Computed values

Sc₂TiIn (P4/mmm) was studied in DFT (r2SCAN), where its DOS near EF (about ±0.2 eV) equals 1.100 states/eV per atom, its mean magnitude of the group velocity on the Fermi surface equals 3.013 10⁵ m/s, its Hill-averaged shear modulus GH equals 38.13 GPa, its Young's modulus (Voigt–Reuss–Hill average) equals 98.29 GPa, its elastic tensor component C11 equals 130.5 GPa and its elastic tensor component C12 equals 29.49 GPa.
Within PBE0, Ba₂BiO₃F (P4/nmm) is found to have a theoretical minimum vertical band gap of 2.598 eV.
Within DFT (PBEsol), Rb₄CdAs₂ (R3̄m) is found to have a mh* (harmonic average over directions) of 1.820 m₀, a Hill-averaged shear modulus GH of 6.67 GPa, a Young's modulus (Voigt–Reuss–Hill average) of 17.30 GPa, an elastic tensor component C11 of 24.86 GPa and an elastic tensor component C12 of 8.95 GPa.
Within optPBE-vdW, Zr₂Ti₂Cr₃N₇ (R3m) is found to have a net magnetic moment μ of 0.48 μ_B/atom.
SrPbSn₂O₆ (I4̄2m) (+1.5% biaxial strain in the (100) plane) was studied in hybrid DFT (HSE06), where its strong optical absorption onset E_onset at 10 μm⁻¹ equals 4.730 eV, its reflectivity at 589 nm equals 12.51 %, its n(589 nm) equals 2.094, its imaginary refractive index (589 nm) equals 0.000, its n(193 nm) equals 2.395 and its imaginary refractive index (193 nm) equals 0.938.
CrPS₂ (C2/m) was studied in hybrid DFT (HSE06), where its DOS near EF (about ±0.4 eV) equals 0.193 states/eV per atom and its maximum spin magnetic moment on a single atom equals 2.877 μB.
SrCu7O12 (Im-3) was studied in DFT (PBEsol), where its theoretical density equals 6.290 g/cm3, its average nearest-neighbor distance equals 1.911 Å, its a-axis lattice constant equals 7.259 Å and its average distance from the Cu site to its first coordination shell equals 1.918 Å.
LaCrB₄ (Cmmm) was studied in DFT (r2SCAN), where its mean atomic volume equals 11.0 Å³ per atom.
NbNi₂ (Fd3̄m) (+1.6% biaxial strain in the (001) plane) was studied in PET-OMat-S (machine-learned potential), where its strain energy per atom equals 5.979 meV per atom and its average in-plane stress (tensile positive) equals 4.478 GPa.
TaAu8 (I4/mmm) was studied in DFT (r2SCAN), where its mean atomic volume equals 17.8 Å³ per atom.
ordered Hf₀.₅Zr₀.₅NiSi₂ (P4mm) was studied in DFT (PBEsol), where its DOS near EF (about ±0.2 eV) equals 0.605 states/eV per atom.
Within HSE06+BSE, CdSiCl₆ (R3̄) is found to have an exciton binding energy (lowest direct state) of 0.615 eV and a RI at 589 nm (incl. excitons) of 2.109.
Within HSE06+BSE, GaVO₄ (P2/c) is found to have an exciton binding energy (lowest direct state) of 0.334 eV and a lowest dipole-allowed exciton energy of 2.481 eV.
Within MACE-MPA-0 (machine-learned potential), Th₂FeSnN₂As₂ (P4̄m2) is found to have a mean atomic volume of 19.4 Å³ per atom.
Within DFT (r2SCAN), BaCa2NP (P4/mmm) is found to have an a-axis lattice constant of 4.806 Å, a theoretical density of 3.535 g/cm3, an average nearest-neighbor distance of 2.655 Å, a distance from calcium to the closest atom in its first coordination shell of 2.403 Å and a maximum first-shell Ca–neighbour separation r_max of 2.403 Å.
VSnPtS₆ (Cm) was studied in r²SCAN+D3(BJ), where its a-axis lattice constant equals 12.75 Å, its unit-cell parameter b equals 3.514 Å, its unit-cell parameter c equals 8.213 Å, its theoretical density equals 5.153 g/cm3, its average nearest-neighbor distance equals 2.405 Å and its lattice parameter β (conventional cell) equals 102.6 degrees.
Within DFT (r2SCAN), ZrTaV₆ (Amm2) is found to have a DOS near EF (about ±0.2 eV) of 1.495 states/eV per atom.
Within DFT (LDA), CGe₁₃Si₂ (P3m1) (+2% biaxial strain in the (0001) plane) is found to have a DOS near EF (about ±0.4 eV) of 0.092 states/eV per atom.
Within DFT (LDA), SnGeSe2 (Pm) (+1.5% uniaxial strain along [010], other dimensions held) is found to have a theoretical minimum vertical band gap of 0.869 eV.
ordered Pt₃In₀.₅Al₀.₅ (P4/mmm) was studied in DFT (r2SCAN), where its elastic tensor component C33 equals 308.4 GPa, its elastic tensor component C44 equals 94.55 GPa, its Poisson's ratio νH in the Hill approximation equals 0.353, its longitudinal sound speed in the polycrystalline material equals 4.352 km s⁻¹, its polycrystalline transverse sound velocity equals 2.076 km s⁻¹ and its elastic Debye temperature θD equals 278.8 K.
C₁₀H₄Cl₂N₄Se₄ (P2₁/c) was studied in rVV10, where its mh* (harmonic average over directions) equals 1.643 m₀, its Hill-averaged shear modulus GH equals 6.78 GPa, its Young's modulus (Voigt–Reuss–Hill average) equals 17.81 GPa and its Poisson's ratio νH in the Hill approximation equals 0.314.
Ru3GaC (Pm-3m) was studied in SOGGA, where its formation energy equals 0.04 eV atom⁻¹.
Hf₆Ga₂C (P4/mmm) was studied in BEEF-vdW, where its DOS near EF (about ±0.2 eV) equals 0.784 states/eV per atom.
Within PET-OMAD-S (machine-learned potential), Sn₇Si₂C₃ (P3m1) is found to have a lowest optical phonon frequency at Γ (imaginary shown as negative) of -30.43 cm-1.
ordered Sn₀.₂₅Ge₀.₇₅P (R3̄m) was studied in PET-OMAD-S+D3(BJ) (machine-learned potential), where its mean atomic volume equals 21.4 Å³ per atom.
Within GFN1-xTB (tight binding), WS₂ (P6̄m2) (+0.75% biaxial strain in the (0001) plane) (remark: doubtful: it relaxed to a cell whose proportions differ from the given one's by over 8%) is found to have an effective mass of electrons of 0.57 m₀.
ordered Mg₀.₅Zn₀.₅SnP₂O₈ (C2/m) (-1.5% biaxial strain in the (001) plane) was studied in DFT (r2SCAN), where its effective mass of electrons equals 0.50 m₀.
Within HSE12s, ordered Ge₀.₅₆₂₅Si₀.₄₃₇₅ (P3m1) is found to have a theoretical minimum vertical band gap of 1.078 eV.
Within DFT (PBEsol), Fe3As (Pm-3m) is found to have an elastic tensor component C12 of 53.89 GPa, an elastic tensor component C44 of 41.66 GPa, a maximum spin magnetic moment on a single atom of 2.129 μB, a Poisson's ratio νH in the Hill approximation of 0.352, a longitudinal sound speed in the polycrystalline material of 3.077 km s⁻¹ and a polycrystalline transverse sound velocity of 1.471 km s⁻¹.
Within HSE12s, 1T-PdSe2 (P-3m1) (-1.2% uniaxial strain along [0001]) is found to have a DOS near EF (about ±0.2 eV) of 0.297 states/eV per atom and a mean magnitude of the group velocity on the Fermi surface of 5.155 10⁵ m/s.
β-MoB (Cmcm) (+1% biaxial strain in the (100) plane) was studied in DFT (r2SCAN), where its mean atomic volume equals 10.4 Å³ per atom. In the lab, unstrained MoB (I41/amd) shows a volume of 10.23 Å³/atom (diffraction).
Within PET-OMat-S (machine-learned potential), V₄Mo₃Rh (P4/mmm) is found to have a mean atomic volume of 14.3 Å³ per atom.